{"formula": "ordered Ba0.75Ca0.25O", "sg": "Pm-3m", "xc": "HSE06", "volume [Å³/atom]": 19.6}
{"formula": "Ni2AgAl3", "sg": "P3m1", "xc": "EAM (force field)", "remark": "doubtful: it relaxed to a cell whose proportions differ from the given one's by over 8%", "volume [Å³/atom]": 15.0}
{"formula": "Cu2Bi2HfO4S2", "sg": "Fmmm", "xc": "SevenNet-l3i5 (machine-learned potential)", "volume [Å³/atom]": 14.5}
{"formula": "ScHfP2", "sg": "R-3m", "xc": "r2SCAN", "volume [Å³/atom]": 18.2}
{"formula": "YbNbO4", "sg": "I41/amd", "xc": "TPSS", "volume [Å³/atom]": 14.1}
{"formula": "La5Ir2Zn5", "sg": "C2/m", "xc": "PET-OMat-S (machine-learned potential)", "volume [Å³/atom]": 25.2}
{"formula": "ScHf2Zn3", "sg": "P4/mmm", "xc": "HSE12s", "volume [Å³/atom]": 18.4}
{"formula": "CuAgZnSiS4", "sg": "I-4", "xc": "HSE06", "volume [Å³/atom]": 19.6}
{"formula": "Rb2GeClBr3", "sg": "Immm", "xc": "HSE06", "volume [Å³/atom]": 35.9}
{"formula": "Ag5Al2", "sg": "I4/mmm", "xc": "r2SCAN", "volume [Å³/atom]": 16.6}
{"formula": "Hf3S5Se", "sg": "Cm", "xc": "PET-MAD-S 1.6+D3(BJ) (machine-learned potential)", "volume [Å³/atom]": 22.9}
{"formula": "Sc4ZrPd5", "sg": "P4/mmm", "xc": "PBEsol", "volume [Å³/atom]": 17.5}
{"formula": "TiP2S6", "sg": "R3", "xc": "rVV10", "volume [Å³/atom]": 22.5, "lab value": "TiP2S6 (Fdd2): volume = 24.13 Å³/atom (diffraction)"}
{"formula": "InGa3As2P2", "sg": "Pmm2", "xc": "GFN1-xTB (tight binding)", "volume [Å³/atom]": 23.6}
{"formula": "PtCoNi2Ge4", "sg": "Pm", "xc": "PBEsol", "volume [Å³/atom]": 13.8}
{"formula": "SiS", "sg": "Imma", "xc": "HSE06+D3", "volume [Å³/atom]": 24.3}